First-principles data

[PBE] (110) ordered Ta0.5Nb0.5Ru surface (space group P4/mmm, tetragonal), thickness t = 4.3 Å: surface energy = 2.29 J m-2
[PBEsol] tantalum monocarbide (space group I4/mmm, tetragonal), neutral Ta monovacancy (V(Ta)), -1.6% biaxial strain in the (001) plane, 32-atom supercell: mean density of states in a window of roughly ±0.4 eV centred on EF = 0.305 states/eV per atom
[PBEsol] SnSiO4 (space group C2221): volume = 16.1 Å³/atom
[PBEsol] (10-10) VNbC2 surface (space group R-3m, rhombohedral), thickness t = 5.3 Å (remark: doubtful: it includes the strain energy of another functional's geometry): surface energy = 3.58 J m-2
[PBE] LaNi2Ge2 (space group I4/mmm, tetragonal) (remark: doubtful: it includes the strain energy of another functional's geometry): E_f = -0.68 eV per atom
[PBEsol] Zr3Ti2Si3 (space group P63/mcm, hexagonal), neutral Zr monovacancy (V(Zr)), supercell size: 32 atoms, reference: pure elements: E_f = 4.13 eV
[PBEsol] (100) TiSi2-type titanium digermanide surface, thickness t = 8.7 Å: work function φ = 4.04 eV
[r²SCAN] ordered Ga0.2Al0.8As (space group Cm, monoclinic): volume = 22.9 Å³/atom
[PBE] CuPt-ordered GaP0.5As0.5: E_f = -0.37 eV per atom
[PBEsol] ordered WS1.5Se0.5 (space group Cm, monoclinic), two-dimensional crystal, 3 ML (remark: doubtful): conduction band minimum below the vacuum level = 4.74 eV
[LDA] massicot (lead monoxide), two-dimensional crystal, 1L: conduction band minimum below the vacuum level = 2.49 eV
[revTPSS] AlB2-type manganese diboride (space group P6/mmm, hexagonal): mean density of states in a window of roughly ±0.4 eV centred on EF = 0.223 states/eV per atom, largest single-site spin moment (m_max) = 2.413 μB [experimental value: ordered moment 2.6 μB (powder, for Mn, neutron diffraction)]
[r2SCAN+D4] NaAlSi (space group P4/nmm, tetragonal), substitutional Mg impurity at the Na site (Mg(Na)), with 12.5% magnesium: mean density of states in a window of roughly ±0.4 eV centred on EF = 0.152 states/eV per atom
[PET-OMat-S (machine-learned potential)] ScAl3C3 (space group P63/mmc, hexagonal), substitutional Si impurity at the Al site (Si(Al)) (4-fold site), on 1 of 18 sublattice sites: substitutional energy = 0.41 eV
[GFN1-xTB (tight binding)] TiMoS2Se2 (space group P-6m2), neutral Se vacancy, 24-atom cell (remark: doubtful: it relaxed to a cell whose proportions differ from the given one's by over 8%): mean density of states in a window of roughly ±0.4 eV centred on EF = 0.490 states/eV per atom
[MACE-MPA-0 (machine-learned potential)] CdBiS2I (space group C2/m, monoclinic): volume = 28.4 Å³/atom
[PBEsol] Y2Sc3N5 (space group Immm), (010) surface, 4.7 Å film: conduction band minimum below the vacuum level = 2.69 eV
[r²SCAN] Ba3Al2Si2 (space group Immm, orthorhombic), neutral Al on the Si site (Al(Si)), supercell size: 35 atoms, reference: pure elements (remark: doubtful: it includes the strain energy of another functional's geometry): E_f = 1.05 eV
[r²SCAN] TiSn3S4Te3Se (space group Cm, monoclinic): mean density of states in a window of roughly ±0.4 eV centred on EF = 0.283 states/eV per atom, mixing enthalpy with respect to C2/m TiSn3S4Te4 and C2/m TiSn3S4Se4 = 9.114 meV per atom
[PBEsol] (100) AlGa2N3 surface (space group Imm2, orthorhombic), thickness t = 4.7 Å: computed Eg (direct) = 1.514 eV [experimental value: AlGa2N3 (alloy, P63mc): band gap 4.09 eV (film, photoluminescence peak)]
[LDA] (11-20) trigonal dititanium carbide surface (space group R-3m, rhombohedral), thickness t = 6.2 Å: mean density of states in a window of roughly ±0.2 eV centred on EF = 1.105 states/eV per atom
[r²SCAN] high-pressure rhombohedral KO3Cl (remark: doubtful): lattice parameter c = 8.337 angstrom
[PBEsol] PtCu4 (space group Immm, orthorhombic): mean density of states in a window of roughly ±0.2 eV centred on EF = 0.365 states/eV per atom
[r²SCAN] (111) L12 MnPt3 surface, thickness t = 20.1 Å: mean density of states in a window of roughly ±0.2 eV centred on EF = 0.709 states/eV per atom, spin polarisation in the vicinity of the Fermi level = 9.20 %, largest single-site spin moment (m_max) = 4.193 μB
[PBE] SnPtSe4 (space group C2/m), sheet, 3 layers: ionization potential = 5.25 eV
[TPSS] selenium monosulfide (space group C2, monoclinic), neutral Se on the S site (Se(S)) (site 2 of 2), S-rich limit, 24-atom supercell (remark: doubtful: it includes the strain energy of another functional's geometry): E_f = -0.33 eV
[r²SCAN] In8P3NAs4 (space group R3m) (remark: doubtful: it includes the strain energy of another functional's geometry): mixing enthalpy with respect to R3m In2PAs and R3m In2NAs = 17.54 meV per atom
[PBEsol] (101) cobalt distannide surface (space group I4/mcm, tetragonal), thickness t = 10.2 Å: work function φ = 4.38 eV
[MACE-MPA-0+D3(BJ) (machine-learned potential)] Ga2InN3 (space group R3, rhombohedral), substitutional As impurity at the N site (As(N)) (site 1 of 4), on 1 of 12 sublattice sites: substitutional energy = 1.79 eV
[MACE-MPA-0+D3(BJ) (machine-learned potential)] (11-20) GaBP2 surface (space group R3m, rhombohedral), thickness t = 7.0 Å: surface energy = 0.76 J m-2
[r²SCAN] (111) L12 HfRh3 surface, thickness t = 6.7 Å: mean density of states in a window of roughly ±0.2 eV centred on EF = 1.011 states/eV per atom
[LDA] alpha-Ti (space group P63/mmc), (11-20) surface, 4.3 Å film: work function φ = 2.85 eV [experimental value: Ti (P63/mmc): work function 4.33 eV]